When ThIrAl [No. 189] is calculated with r²SCAN, the density ρ is 12.10 g/cm3, the energy relative to competing phases is -72 meV atom⁻¹, the crystal binding energy relative to isolated atoms is 6.56 eV per atom and the D(EF) is 0.51 per eV per atom.

When a (114) slab of LaVO4 [No. 88] is calculated with r²SCAN, the surface energy γ is 0.85 J m⁻².

We ran r2SCANh on La17Bi6ScO36 [No. 1] and found that its calculated band gap including spin-orbit coupling is 3.54 eV and its density ρ is 6.58 g/cm3.

When Zr4CoCu3 [No. 123] is calculated with r²SCAN, the volume per atom is 17.1 Å³/atom.

When a (211) slab of Pt is calculated with r2SCAN+rVV10, the vacuum work function is 5.68 eV. Experimentally, Pt (Fm-3m) has a work function of 5.65 eV (photoelectric effect and contact potential difference).

When strontianite (SrCO3) is calculated with r2SCAN+rVV10, the density ρ is 3.87 g/cm3, the energy relative to competing phases is -464 meV atom⁻¹ and the crystal binding energy relative to isolated atoms is 6.13 eV per atom. Measurements on SrCO3 (Pnma) find a density of 3.7 g/cm³ (strontianite, 298 K).

When a (10-11) slab of LiLaSb [No. 194] is calculated with r²SCAN (remark: on (10−11), C next to La, H to La and Li), the DFT-r2SCAN energy of side-by-side CH4 dissociation products is -0.87 eV.

We ran r2SCAN (on a learned potential's structures, which DFT didn't relax again where its forces were small, with any size correction from that potential's own relaxations) on ScZr2Bi [No. 63] (ion: O, by: interstitial, directions: 1) and found that its lowest energy barrier for long-range migration of interstitial O is 1.37 eV.

When a (010) slab of Nd2NCl2F [No. 72] is calculated with r²SCAN, the surface energy γ is 0.29 J m⁻².

We ran r²SCAN on Ca3PdN [No. 62] and found that its volume per atom is 21.7 Å³/atom.

We ran r²SCAN on ZnBeGe2N4 [Pc] and found that its volume per atom is 10.3 Å³/atom.

We ran r2SCAN+rVV10 on MgAl2S4 [No. 164] and found that its shear modulus of elasticity is 24 GPa and its E-modulus is 62 GPa.

We ran r²SCAN on CaPdSn2 [Cmcm] and found that its density ρ is 6.86 g/cm3, its energy relative to competing phases is -10 meV atom⁻¹, its crystal binding energy relative to isolated atoms is 3.86 eV per atom and its D(EF) is 0.31 per eV per atom.

When orthorhombic BaSi2 [No. 62] is calculated with a fit to the RPA's screening (on r2SCAN's bands), the screening parameter is 1.16 Å⁻¹.

When a (111) slab of Ni2Si [No. 139] (NSP calculation) is calculated with r²SCAN, the vacuum work function is 4.88 eV. Measurements on Ni2Si (Pnma) find a work function of 4.79 eV (polycrystal).

When Cs2Mg3SnP4 [Cm] is calculated with HSE06, the calculated VBM–CBM gap is 0.76 eV.

We ran HSE06 on Ba4AgGa5Se12 [No. 81] and found that its calculated VBM–CBM gap is 2.65 eV.

We ran r²SCAN on SrNi2Ga2 [Fddd] and found that its bulk modulus K is 75 GPa.

When In15BSb16 [No. 8] is calculated with r2SCAN+rVV10, the volume per atom is 33.4 Å³/atom.

When the (110) surface of tetragonal TlInTe2 [I4/mcm] is calculated with the study of adsorption in HSE06+D4 (starting from r2SCAN+rVV10's structures), the CO adsorption energy (HSE06+D4) is -0.25 eV.

We ran r²SCAN on Hf2Cr2C3 [No. 12] and found that its formation enthalpy is -0.57 eV per atom.

We ran r²SCAN on the (105) surface of FeCo5Ga4 [P4/mmm] and found that its surface energy γ is 1.86 J m⁻².

When Zr3Ni2Zn9 [No. 71] is calculated with r²SCAN, the shear modulus of elasticity is 33 GPa and the E-modulus is 92 GPa.

When Sr2Cu2HfSe5 [No. 12] is calculated with r2SCAN+rVV10, the calculated VBM–CBM gap is 0.21 eV.

When the (01-18) surface of KV2Te3 [R-3m] is calculated with r2SCAN+rVV10, the surface energy γ is 0.48 J m⁻².

We ran r²SCAN on a S interstitial in IrO3 [No. 167] (remark: with the framework broken) and found that its E_bind (single S interstitial) is 1.95 eV.

When Co2As2O7 [No. 14] is calculated with r2SCAN+U, the formation enthalpy is -1.42 eV per atom.

When MgZnSe2 [No. 115] is calculated with r2SCAN+rVV10, without spin-orbit coupling, at 300 K, the m*_DOS,e is 0.17 mₑ and the hole DOS mass is 2.62 mₑ.

We ran HSE06 on In12PaSb3O28 [No. 12] and found that its calculated VBM–CBM gap is 2.28 eV.

When Al2TeSe4 [No. 87] is calculated with r2SCAN+rVV10, the density ρ is 4.56 g/cm3, the energy relative to competing phases is -2 meV atom⁻¹ and the crystal binding energy relative to isolated atoms is 3.69 eV per atom.

When CaW5B18 [No. 156] is calculated with r²SCAN, the net magnetization is 0.00 μB/atom.

When a neutral vacant O site in low-temperature Li3AsO4 (under oxygen-rich conditions) is calculated with r²SCAN, the defect formation energy is 3.47 eV.